Relaxed structures from a DFT study of Ni on Nb's site in LiNbO3 (R3c)

They can include metastable forms and reference structures, such as a clean host or a free molecule. Learned potentials proposed many of the starting structures, and made any amorphous part.

A periodic cell (Li38Nb37NiO114, charge +1), relaxed in r2SCAN:
190
Lattice="7.7065 10.3818 4.6279 12.8441 -1.4831 -4.6279 -5.1376 11.8649 -4.6279" pbc="T T T"
O 8.351 8.962 -7.664
O 6.101 10.444 -7.685
O 8.486 11.585 -7.665
Li 10.267 8.844 -7.04
Li 7.753 13.341 -6.997
Li 5.161 8.872 -6.932
Ni 7.577 10.258 -6.59
Nb 10.262 5.951 -6.246
Nb 2.549 10.391 -6.241
Nb 10.279 14.851 -6.243
O 6.658 9.006 -5.533
O 12.148 3.035 -5.367
O 9.286 4.599 -5.359
O 6.822 5.75 -5.358
O 4.452 7.463 -5.392
O 9.571 7.57 -5.405
O 1.555 9.026 -5.361
O 11.697 9.109 -5.379
O -0.908 10.218 -5.357
O 4.214 10.25 -5.357
O 1.849 11.925 -5.358
O 12.134 11.947 -5.367
O 4.117 13.444 -5.363
O 6.812 14.494 -5.388
O 11.948 14.658 -5.37
O 9.57 16.379 -5.364
O 11.838 17.906 -5.365
O 11.923 5.794 -5.347
O 9.273 13.487 -5.347
O 8.755 10.641 -5.233
O 7.549 11.404 -5.161
Li 12.864 7.435 -4.653
Li 7.693 7.493 -4.731
Li 10.268 2.979 -4.635
Li 2.594 7.439 -4.617
Li -0.043 11.877 -4.625
Li 10.299 11.954 -4.583
Li 7.684 16.31 -4.643
Li 12.839 16.308 -4.629
Li 4.972 11.854 -4.494
Nb 5.225 8.92 -4.021
Nb 10.26 -0.024 -3.933
Nb 7.694 4.455 -3.916
Nb 12.852 4.456 -3.939
Nb 10.281 8.797 -3.877
Nb 0.003 8.914 -3.923
Nb -2.662 13.32 -3.898
Nb 12.851 13.347 -3.917
Nb 2.527 13.356 -3.929
Nb 7.776 13.423 -3.887
Nb 10.286 17.782 -3.899
Nb 15.378 17.784 -3.934
O 8.578 -0.181 -3.064
O 8.716 3.068 -3.06
O 13.835 3.093 -3.059
O 6.174 7.54 -3.103
O 0.991 7.552 -3.057
O -1.685 8.723 -3.057
O 3.514 8.694 -3.092
O 8.581 8.719 -3.054
O 13.698 8.703 -3.075
O 5.806 10.447 -3.06
O 10.884 10.44 -3.116
O 16.087 10.431 -3.057
O 6.045 13.115 -3.135
O 16.31 13.163 -3.054
O 3.237 14.885 -3.055
O 13.54 14.886 -3.05
O 0.985 16.433 -3.051
O 6.15 16.418 -3.065
O 3.462 17.61 -3.052
O 13.711 17.592 -3.082
O 5.797 1.534 -3.043
O 10.981 1.472 -3.027
O 3.548 3.076 -3.033
O 11.186 4.238 -3.037
O 6.032 4.262 -3.042
O 3.26 5.979 -3.041
O 8.415 5.965 -3.032
O 13.516 6 -3.04
O 11.233 7.49 -3.013
O 0.652 10.454 -3.022
O -1.648 11.975 -3.035
O 3.535 12.001 -3.048
O 8.706 12.041 -2.976
O 13.833 11.979 -3.049
O 0.843 13.173 -3.044
O 11.174 13.169 -3.048
O -1.955 14.855 -3.025
O 8.433 14.914 -3.019
O 11.262 16.406 -3.045
O 16.393 16.445 -3.046
O 8.599 17.623 -3.032
O 10.959 19.324 -3.031
Li 7.706 10.39 -2.352
Li 7.68 1.482 -2.321
Li 0.005 5.949 -2.304
Li 5.148 5.943 -2.332
Li 10.274 5.87 -2.264
Li 15.412 5.922 -2.312
Li 2.583 10.364 -2.343
Li 12.82 10.374 -2.334
Li -0.037 14.844 -2.315
Li 5.143 14.815 -2.338
Li 10.307 14.825 -2.265
Li 15.418 14.825 -2.303
Li 7.702 19.295 -2.311
Nb 5.096 2.945 -1.596
Nb 10.251 2.926 -1.632
Nb -0.034 2.967 -1.617
Nb 2.604 7.444 -1.647
Nb 7.696 7.41 -1.623
Nb 12.885 7.405 -1.579
Nb 17.969 7.398 -1.621
Nb -0.026 11.898 -1.615
Nb 5.143 11.862 -1.613
Nb 10.27 11.854 -1.598
Nb 15.411 11.852 -1.606
Nb 2.564 16.304 -1.614
Nb 12.847 16.292 -1.603
Nb 7.697 16.358 -1.58
Nb 5.128 20.764 -1.613
O 12.147 8.949 -0.752
O 1.897 8.984 -0.767
O 19.531 10.491 -0.753
O 11.97 11.668 -0.761
O 4.469 13.425 -0.767
O 1.859 0.059 -0.744
O 4.103 1.609 -0.699
O 1.623 2.771 -0.697
O 6.795 2.783 -0.736
O 4.434 4.501 -0.728
O 9.626 4.465 -0.725
O 6.701 6.046 -0.746
O 11.862 6.048 -0.731
O 1.568 6.096 -0.746
O 4.255 7.242 -0.737
O 9.376 7.211 -0.737
O 14.542 7.252 -0.715
O 7.021 8.95 -0.741
O 17.29 8.939 -0.733
O 4.13 10.522 -0.735
O 9.289 10.488 -0.726
O 14.425 10.49 -0.736
O 1.617 11.69 -0.712
O 6.813 11.687 -0.74
O 17.089 11.678 -0.721
O 9.604 13.401 -0.717
O 14.741 13.397 -0.735
O 1.574 14.942 -0.737
O 11.849 14.938 -0.73
O 6.719 14.961 -0.738
O 4.24 16.148 -0.732
O 9.374 16.149 -0.712
O 1.88 17.853 -0.744
O 6.987 17.878 -0.725
O 4.133 19.417 -0.714
O 1.662 20.576 -0.748
Li 7.705 4.444 -0.007
Li 2.543 4.452 -0.007
Li 5.136 8.905 -0.01
Li 10.265 8.88 0.007
Li 15.415 8.902 0.022
Li 2.576 13.343 0.003
Li 7.706 13.348 0.006
Li 12.847 13.336 0.008
Li 5.116 17.817 0.02
Nb 5.135 5.924 0.691
Nb 10.277 5.93 0.708
Nb 2.554 10.371 0.701
Nb 7.699 10.373 0.7
Nb 12.831 10.376 0.697
Nb 5.133 14.844 0.696
Nb 10.265 14.829 0.717
O 3.454 5.742 1.579
O 5.807 7.465 1.577
O 10.954 7.468 1.587
O 3.539 9.011 1.576
O 8.689 9.01 1.578
O 13.827 9.014 1.566
O 6.018 10.191 1.57
O 11.155 10.199 1.575
O 8.374 11.917 1.582
O 6.121 13.472 1.569
O 8.593 14.651 1.593
O 5.805 16.389 1.598
Li 7.697 7.409 2.309
Li 5.133 11.855 2.305
Li 10.254 11.854 2.332
Li 7.683 10.375 4.589

A periodic cell (Li38Nb37NiO114, charge +3), relaxed in r2SCAN with forces of up to 0.16 eV/Å left:
190
Lattice="7.7065 10.3818 4.6279 12.8441 -1.4831 -4.6279 -5.1376 11.8649 -4.6279" pbc="T T T"
O 8.432 8.959 -7.781
O 6.145 10.406 -7.754
O 8.469 11.572 -7.688
Li 10.3 8.813 -7.057
Li 7.74 13.355 -7.044
Li 5.103 8.912 -6.946
Ni 7.619 10.172 -6.731
Nb 10.272 5.938 -6.242
Nb 2.543 10.389 -6.242
Nb 10.246 14.832 -6.243
O 6.747 8.971 -5.645
O 12.136 3.029 -5.358
O 9.281 4.6 -5.354
O 4.481 7.499 -5.387
O 9.582 7.569 -5.418
O 11.704 9.099 -5.372
O -0.904 10.217 -5.355
O 4.251 10.232 -5.385
O 1.856 11.919 -5.352
O 9.199 13.418 -5.374
O 6.799 14.498 -5.367
O 11.909 14.631 -5.361
O 11.83 17.893 -5.361
O 6.822 5.747 -5.348
O 11.93 5.779 -5.339
O 1.572 9.024 -5.348
O 8.78 10.578 -5.307
O 12.134 11.944 -5.341
O 4.102 13.444 -5.349
O 9.559 16.346 -5.34
O 7.562 11.107 -5.111
Li 12.886 7.413 -4.651
Li 7.718 7.456 -4.699
Li 10.256 2.994 -4.644
Li 2.566 7.409 -4.624
Li -0.037 11.87 -4.633
Li 7.668 16.344 -4.636
Li 12.791 16.288 -4.648
Li 4.915 11.862 -4.481
Li 10.332 11.991 -4.504
Nb 10.247 0 -3.968
Nb 5.098 8.913 -3.968
Nb 15.376 17.714 -3.998
Nb 7.694 4.448 -3.907
Nb 12.819 4.447 -3.917
Nb 10.322 8.78 -3.879
Nb 0.007 8.919 -3.913
Nb -2.647 13.304 -3.919
Nb 2.508 13.355 -3.926
Nb 12.856 13.353 -3.912
Nb 7.781 13.468 -3.86
Nb 10.281 17.788 -3.898
O 8.597 -0.193 -3.057
O 8.716 3.062 -3.052
O 3.249 6.006 -3.051
O 6.157 7.57 -3.124
O -1.678 8.707 -3.056
O 3.483 8.736 -3.058
O 13.694 8.692 -3.073
O 8.563 8.751 -3.13
O 10.884 10.436 -3.114
O 5.81 10.46 -3.1
O 6.047 13.103 -3.146
O 16.309 13.155 -3.052
O 13.536 14.916 -3.053
O 0.979 16.438 -3.058
O 6.147 16.427 -3.06
O 10.981 1.45 -3
O 5.791 1.535 -3.042
O 3.544 3.085 -3.032
O 13.816 3.081 -3.048
O 11.164 4.229 -3.019
O 6.033 4.263 -3.031
O 8.404 5.98 -3.045
O 13.512 5.981 -3.031
O 11.229 7.464 -2.996
O 0.993 7.551 -3.043
O 16.084 10.428 -3.047
O 0.649 10.46 -3.017
O -1.659 11.968 -3.022
O 3.522 12.002 -3.048
O 8.708 12.032 -3.015
O 13.836 11.989 -3.035
O 0.827 13.179 -3.039
O 11.178 13.175 -3.04
O -1.977 14.839 -3.025
O 3.23 14.889 -3.047
O 8.45 14.931 -2.994
O 11.28 16.429 -3.032
O 16.391 16.436 -3.047
O 3.453 17.618 -3.049
O 8.598 17.625 -3.024
O 13.742 17.661 -3.03
O 10.949 19.328 -3.03
Li 7.675 1.478 -2.32
Li -0.015 5.938 -2.308
Li 5.134 5.944 -2.337
Li 15.409 5.91 -2.308
Li 2.549 10.393 -2.292
Li 7.695 10.394 -2.323
Li 12.822 10.37 -2.329
Li 5.143 14.819 -2.337
Li 15.426 14.814 -2.295
Li -0.056 14.852 -2.318
Li 7.699 19.298 -2.314
Li 10.253 5.867 -2.247
Li 10.324 14.84 -2.242
Nb 5.092 2.945 -1.598
Nb 10.233 2.924 -1.611
Nb -0.035 2.966 -1.619
Nb 2.554 7.391 -1.604
Nb 7.683 7.417 -1.636
Nb 12.883 7.401 -1.576
Nb 17.963 7.387 -1.622
Nb -0.022 11.905 -1.609
Nb 5.14 11.864 -1.615
Nb 10.267 11.852 -1.593
Nb 15.403 11.85 -1.609
Nb 2.574 16.284 -1.636
Nb 12.86 16.292 -1.602
Nb 7.69 16.372 -1.567
Nb 5.136 20.764 -1.621
O 1.86 0.061 -0.77
O 6.685 6.067 -0.761
O 1.892 8.968 -0.758
O 7.018 8.965 -0.765
O 19.522 10.487 -0.774
O 6.812 11.688 -0.752
O 11.964 11.664 -0.759
O 4.471 13.428 -0.773
O 1.666 20.559 -0.776
O 4.097 1.601 -0.696
O 1.616 2.768 -0.697
O 6.785 2.779 -0.73
O 4.425 4.495 -0.725
O 9.612 4.468 -0.717
O 1.56 6.052 -0.722
O 11.849 6.051 -0.725
O 4.234 7.235 -0.739
O 9.36 7.22 -0.749
O 14.541 7.235 -0.71
O 12.156 8.945 -0.745
O 17.289 8.926 -0.724
O 4.129 10.522 -0.737
O 9.282 10.488 -0.737
O 14.429 10.492 -0.727
O 1.618 11.688 -0.711
O 17.097 11.676 -0.709
O 9.608 13.406 -0.718
O 14.745 13.398 -0.73
O 1.564 14.955 -0.734
O 6.713 14.968 -0.741
O 11.855 14.963 -0.717
O 9.37 16.15 -0.707
O 4.23 16.154 -0.732
O 1.854 17.848 -0.739
O 6.991 17.893 -0.718
O 4.142 19.404 -0.723
Li 2.534 4.42 0.012
Li 7.688 4.456 -0.018
Li 5.132 8.898 -0.015
Li 10.261 8.884 0
Li 15.415 8.891 0.021
Li 2.581 13.342 0.005
Li 7.7 13.347 0.003
Li 12.843 13.337 0.012
Li 5.135 17.814 0.021
Nb 5.112 5.919 0.692
Nb 10.272 5.933 0.709
Nb 2.553 10.366 0.708
Nb 7.691 10.373 0.702
Nb 12.83 10.377 0.697
Nb 5.132 14.839 0.695
Nb 10.255 14.833 0.721
O 3.438 5.717 1.599
O 5.791 7.461 1.566
O 10.953 7.472 1.58
O 3.532 9.005 1.58
O 8.69 9.013 1.57
O 13.838 9.017 1.58
O 6.011 10.183 1.564
O 11.158 10.194 1.571
O 8.367 11.922 1.571
O 6.119 13.473 1.561
O 8.587 14.659 1.596
O 5.801 16.387 1.597
Li 7.686 7.425 2.265
Li 5.142 11.847 2.282
Li 10.242 11.851 2.311
Li 7.674 10.366 4.493

A periodic cell (Li38Nb37NiO114, charge -2, atomic moments summing to 1 μB), relaxed in r2SCAN with forces of up to 0.11 eV/Å left:
190
Lattice="7.7065 10.3818 4.6279 12.8441 -1.4831 -4.6279 -5.1376 11.8649 -4.6279" pbc="T T T"
Li 7.741 10.413 -9.11
O 8.643 11.714 -7.678
O 8.329 8.992 -7.564
O 6.192 10.562 -7.555
Li 5.239 8.931 -6.869
Li 10.208 8.99 -6.897
Li 7.701 13.25 -6.907
Ni 7.72 10.386 -6.352
Nb 10.277 5.936 -6.24
Nb 2.571 10.377 -6.232
Nb 10.289 14.833 -6.241
O 12.165 3.021 -5.374
O 9.281 4.558 -5.377
O 6.801 5.75 -5.373
O 11.95 5.764 -5.37
O 4.42 7.439 -5.354
O 1.566 9.014 -5.373
O 11.841 9.04 -5.377
O -0.892 10.204 -5.373
O 9.315 10.168 -5.351
O 1.88 11.932 -5.374
O 7.117 11.885 -5.357
O 12.167 11.925 -5.378
O 4.158 13.475 -5.378
O 6.812 14.642 -5.377
O 11.973 14.667 -5.37
O 9.598 16.381 -5.377
O 11.861 17.926 -5.369
O 9.586 7.44 -5.334
O 6.64 8.997 -5.318
O 4.209 10.212 -5.32
O 9.327 13.488 -5.339
Li 7.689 7.451 -4.675
Li 5.202 11.83 -4.701
Li 10.235 11.832 -4.7
Li 10.284 2.963 -4.621
Li 2.58 7.433 -4.601
Li 12.808 7.442 -4.613
Li 0.001 11.866 -4.621
Li 7.713 16.277 -4.62
Li 12.855 16.322 -4.611
Nb 12.895 4.457 -3.953
Nb 5.284 8.898 -3.996
Nb 10.183 8.996 -4
Nb 7.671 13.226 -4
Nb 10.315 -0.028 -3.878
Nb 7.71 4.46 -3.937
Nb -0.014 8.865 -3.941
Nb 2.591 13.346 -3.934
Nb 12.838 13.342 -3.928
Nb -2.573 13.368 -3.902
Nb 10.256 17.822 -3.944
Nb 15.42 17.85 -3.872
O 5.837 1.543 -3.056
O 10.965 1.553 -3.06
O 3.571 3.079 -3.055
O 8.701 3.091 -3.064
O 13.855 3.088 -3.055
O 6.035 4.274 -3.06
O 11.194 4.274 -3.065
O 13.53 6.005 -3.057
O 0.978 7.522 -3.055
O 11.276 7.595 -3.063
O -1.693 8.725 -3.056
O 3.453 8.661 -3.053
O 0.68 10.419 -3.059
O 10.962 10.468 -3.057
O -1.555 11.989 -3.059
O 13.838 11.986 -3.054
O 0.908 13.175 -3.063
O 6.008 13.151 -3.06
O -1.849 14.922 -3.056
O 3.257 14.891 -3.053
O 8.345 14.871 -3.066
O 13.527 14.884 -3.06
O 11.257 16.444 -3.067
O 8.594 17.619 -3.06
O 10.966 19.344 -3.051
O 8.61 -0.183 -3.042
O 3.257 5.951 -3.027
O 8.402 5.979 -3.038
O 6.135 7.493 -3.003
O 8.584 8.717 -3.014
O 13.75 8.748 -3.04
O 5.818 10.435 -3.003
O 16.108 10.446 -3.048
O 3.549 11.981 -3.035
O 8.706 11.978 -3.015
O 11.173 13.181 -3.039
O 16.307 13.173 -3.047
O 0.997 16.437 -3.037
O 6.109 16.436 -3.048
O 16.401 16.443 -3.046
O 3.461 17.626 -3.041
O 13.728 17.619 -3.049
Li 10.296 5.968 -2.351
Li 7.721 1.484 -2.315
Li 0.02 5.932 -2.302
Li 5.143 5.923 -2.295
Li 15.402 5.954 -2.303
Li 2.589 10.346 -2.348
Li 7.704 10.381 -2.31
Li 12.836 10.393 -2.313
Li 0.018 14.831 -2.309
Li 5.139 14.816 -2.315
Li 10.237 14.825 -2.348
Li 15.405 14.835 -2.314
Li 7.704 19.265 -2.302
Nb 2.622 7.484 -1.654
Nb 7.726 16.253 -1.651
Nb 0.009 2.961 -1.605
Nb 5.149 2.966 -1.613
Nb 10.29 2.989 -1.631
Nb 7.699 7.408 -1.604
Nb 12.784 7.43 -1.65
Nb 17.999 7.419 -1.601
Nb 0.009 11.857 -1.632
Nb 5.139 11.863 -1.614
Nb 10.283 11.86 -1.612
Nb 15.43 11.862 -1.604
Nb 2.568 16.33 -1.598
Nb 12.815 16.311 -1.617
Nb 5.137 20.778 -1.604
O 4.169 1.605 -0.756
O 7.038 17.828 -0.751
O 1.897 0.069 -0.728
O 1.696 2.802 -0.747
O 6.828 2.799 -0.743
O 4.47 4.515 -0.733
O 9.589 4.511 -0.737
O 6.731 6.037 -0.709
O 1.573 6.084 -0.75
O 11.844 6.05 -0.74
O 4.261 7.241 -0.713
O 9.386 7.239 -0.731
O 14.493 7.238 -0.749
O 7.024 8.95 -0.71
O 1.882 8.972 -0.723
O 12.153 8.97 -0.727
O 17.323 8.956 -0.702
O 4.149 10.502 -0.727
O 9.29 10.499 -0.719
O 14.424 10.501 -0.734
O 19.572 10.5 -0.713
O 1.681 11.693 -0.737
O 6.814 11.688 -0.719
O 11.963 11.693 -0.733
O 17.092 11.684 -0.726
O 4.45 13.408 -0.732
O 9.587 13.395 -0.734
O 14.726 13.401 -0.741
O 6.71 14.935 -0.73
O 11.847 14.929 -0.744
O 1.588 14.951 -0.736
O 4.249 16.137 -0.731
O 9.391 16.125 -0.74
O 1.896 17.863 -0.721
O 4.139 19.431 -0.698
O 1.686 20.605 -0.703
Li 7.713 4.442 0.02
Li 2.584 4.482 -0.017
Li 5.141 8.906 0.014
Li 10.275 8.898 0.008
Li 15.408 8.901 0
Li 7.71 13.343 0.006
Li 12.851 13.347 0.005
Li 2.569 13.351 0.007
Li 5.139 17.792 -0.004
Nb 5.146 5.939 0.71
Nb 10.273 5.937 0.699
Nb 2.569 10.389 0.7
Nb 7.711 10.381 0.711
Nb 12.848 10.383 0.702
Nb 5.142 14.825 0.703
Nb 10.278 14.823 0.699
O 3.473 5.783 1.577
O 5.841 7.478 1.598
O 10.955 7.475 1.584
O 3.572 9.034 1.589
O 8.696 9.013 1.589
O 13.827 9.018 1.572
O 6.033 10.214 1.592
O 11.168 10.213 1.585
O 8.402 11.918 1.586
O 6.128 13.461 1.589
O 8.594 14.641 1.57
O 5.829 16.362 1.573
Li 5.138 11.87 2.347
Li 10.292 11.875 2.332
Li 7.717 7.411 2.352

A periodic cell (Li38Nb37NiO114, atomic moments summing to 0.8 μB), relaxed in r2SCAN:
190
Lattice="7.7065 10.3818 4.6279 12.8441 -1.4831 -4.6279 -5.1376 11.8649 -4.6279" pbc="T T T"
Li 7.707 10.395 -9.17
O 8.332 9.011 -7.554
O 6.179 10.542 -7.578
O 8.572 11.632 -7.586
Li 10.264 8.854 -6.996
Li 5.212 8.926 -6.893
Li 7.682 13.278 -6.897
Ni 7.64 10.427 -6.394
Nb 10.282 5.929 -6.246
Nb 2.557 10.39 -6.239
Nb 10.277 14.843 -6.235
O 12.161 3.033 -5.367
O 9.286 4.579 -5.367
O 6.824 5.767 -5.367
O 11.953 5.776 -5.361
O 4.489 7.484 -5.379
O 9.597 7.507 -5.389
O 1.57 9.014 -5.376
O 6.702 9.146 -5.402
O 11.754 9.076 -5.395
O -0.896 10.208 -5.369
O 1.862 11.929 -5.369
O 7.027 11.898 -5.421
O 12.15 11.938 -5.373
O 4.129 13.472 -5.372
O 9.301 13.488 -5.352
O 6.797 14.623 -5.378
O 11.959 14.667 -5.367
O 9.595 16.388 -5.366
O 11.86 17.92 -5.359
O 4.203 10.234 -5.337
O 9.126 10.333 -5.344
Li 7.707 7.512 -4.72
Li 5.168 11.85 -4.694
Li 10.273 2.974 -4.624
Li 2.6 7.425 -4.63
Li 12.85 7.439 -4.644
Li -0.017 11.871 -4.627
Li 10.271 11.917 -4.635
Li 7.708 16.28 -4.622
Li 12.86 16.321 -4.618
Nb 5.225 8.946 -3.985
Nb 7.678 13.259 -3.99
Nb 10.291 -0.003 -3.897
Nb 7.7 4.469 -3.923
Nb 12.861 4.453 -3.929
Nb 10.287 8.838 -3.914
Nb 0.007 8.884 -3.944
Nb -2.619 13.347 -3.889
Nb 2.571 13.35 -3.929
Nb 12.849 13.354 -3.926
Nb 10.292 17.798 -3.91
Nb 15.415 17.855 -3.876
O 10.952 1.553 -3.062
O 8.698 3.092 -3.059
O 3.261 5.978 -3.055
O 1.006 7.539 -3.059
O 6.167 7.546 -3.085
O -1.676 8.707 -3.071
O 3.512 8.709 -3.07
O 8.595 8.742 -3.065
O 13.722 8.711 -3.061
O 10.937 10.433 -3.098
O 8.702 11.946 -3.068
O 13.838 11.99 -3.051
O 6.008 13.149 -3.075
O 0.872 13.168 -3.059
O 11.167 13.167 -3.057
O 8.347 14.839 -3.07
O 3.241 14.89 -3.051
O 6.121 16.436 -3.058
O 8.608 17.605 -3.056
O 13.732 17.625 -3.053
O 8.6 -0.178 -3.047
O 5.809 1.539 -3.049
O 3.554 3.082 -3.047
O 13.832 3.086 -3.046
O 6.032 4.276 -3.048
O 11.177 4.275 -3.049
O 8.409 5.993 -3.046
O 13.53 5.996 -3.039
O 11.257 7.512 -3.036
O 0.664 10.433 -3.047
O 16.092 10.438 -3.042
O 5.825 10.455 -3.018
O -1.618 11.978 -3.043
O 3.54 11.991 -3.036
O 16.307 13.172 -3.042
O -1.9 14.888 -3.043
O 13.536 14.894 -3.05
O 0.995 16.449 -3.045
O 11.272 16.423 -3.047
O 16.402 16.463 -3.038
O 3.461 17.628 -3.041
O 10.975 19.336 -3.035
Li 7.697 1.49 -2.314
Li 0.014 5.94 -2.307
Li 5.15 5.949 -2.324
Li 10.277 5.915 -2.289
Li 15.421 5.935 -2.303
Li 2.579 10.361 -2.332
Li 7.704 10.379 -2.313
Li 12.836 10.38 -2.327
Li -0.004 14.845 -2.316
Li 5.134 14.824 -2.321
Li 10.25 14.815 -2.333
Li 15.418 14.841 -2.309
Li 7.703 19.266 -2.314
Nb -0.017 2.966 -1.61
Nb 5.12 2.961 -1.6
Nb 10.262 2.976 -1.621
Nb 2.603 7.443 -1.64
Nb 7.702 7.419 -1.626
Nb 12.874 7.409 -1.591
Nb 17.996 7.415 -1.601
Nb 0.002 11.891 -1.631
Nb 5.137 11.874 -1.613
Nb 10.271 11.854 -1.626
Nb 15.416 11.868 -1.6
Nb 2.564 16.336 -1.598
Nb 7.71 16.277 -1.638
Nb 12.845 16.307 -1.608
Nb 5.134 20.783 -1.606
O 11.952 11.671 -0.756
O 7.034 17.834 -0.75
O 1.868 0.068 -0.719
O 4.123 1.614 -0.711
O 1.646 2.779 -0.698
O 6.802 2.793 -0.736
O 4.453 4.515 -0.732
O 9.589 4.513 -0.737
O 1.587 6.084 -0.74
O 6.719 6.061 -0.74
O 11.865 6.054 -0.726
O 4.264 7.248 -0.737
O 9.384 7.238 -0.744
O 14.541 7.255 -0.721
O 1.895 8.969 -0.747
O 7.026 8.959 -0.736
O 12.154 8.951 -0.743
O 17.323 8.95 -0.697
O 4.136 10.517 -0.728
O 9.281 10.499 -0.735
O 14.42 10.503 -0.733
O 19.556 10.5 -0.716
O 1.647 11.685 -0.723
O 6.808 11.694 -0.726
O 17.088 11.678 -0.717
O 4.449 13.417 -0.733
O 9.591 13.39 -0.746
O 14.73 13.41 -0.733
O 6.708 14.94 -0.733
O 11.857 14.945 -0.734
O 1.575 14.956 -0.736
O 4.244 16.143 -0.73
O 9.387 16.122 -0.749
O 1.9 17.871 -0.713
O 4.14 19.442 -0.69
O 1.684 20.606 -0.707
Li 2.567 4.459 0.001
Li 7.702 4.452 0.009
Li 5.141 8.912 0.005
Li 10.269 8.897 0.007
Li 15.427 8.914 0.019
Li 7.708 13.345 0.006
Li 12.843 13.34 0.007
Li 2.565 13.352 0.01
Li 5.137 17.806 -0.001
Nb 5.138 5.943 0.701
Nb 10.271 5.941 0.704
Nb 2.571 10.379 0.706
Nb 7.705 10.382 0.704
Nb 12.837 10.381 0.699
Nb 5.134 14.832 0.7
Nb 10.272 14.83 0.698
O 3.463 5.764 1.573
O 5.828 7.479 1.593
O 10.949 7.478 1.588
O 3.561 9.027 1.595
O 8.694 9.019 1.586
O 13.828 9.015 1.567
O 6.029 10.205 1.586
O 11.158 10.212 1.58
O 8.387 11.922 1.587
O 6.122 13.467 1.588
O 8.6 14.647 1.582
O 5.819 16.374 1.587
Li 7.711 7.419 2.345
Li 5.132 11.862 2.335
Li 10.267 11.87 2.336
